2H-tungsten(IV) selenide, -1.2% (0001) biaxial strain | r2SCAN+rVV10 | calculated minimum direct energy gap: 1.772 eV; vs experimental value: WSe2 (P63/mmc): smallest direct gap 1.69 eV (as the energy of the A exciton, extrapolated to 0 K, by reflectance contrast spectroscopy, on a flake 20 nm thick)
Mg1 O3 Pb1 (R3c) | GW (G0W0@PBE) | calculated minimum direct energy gap: 1.600 eV